First-principles data

Task: estimate the r2SCAN result for orthorhombic KAlRu2O6 (space group Imm2).
Answer: longest K bond length in the first coordination shell 2.556 angstrom

Task: estimate the GLLB-SC result for hexagonal InNbC2 (space group P63mc) ((0001) in-plane biaxial strain of -4.5%, no out-of-plane cell relaxation).
Answer: effective mass of electrons 0.39 mₑ

Task: estimate the PBEsol+D3(BJ) result for rhombohedral Bi3Sb (space group R3m) (biaxially strained by +1% in the (0001) plane).
Answer: strain energy Es 2.035 meV per atom and mean in-plane stress (negative in compression) 0.846 GPa

Q: What does PET-OMat-S (machine-learned potential) give for cubic TaCo2 (space group Fd-3m)?
A: The volume per atom is 12.6 Å³ per atom.
Experiment gives it a volume of 12.59 Å³/atom (diffraction).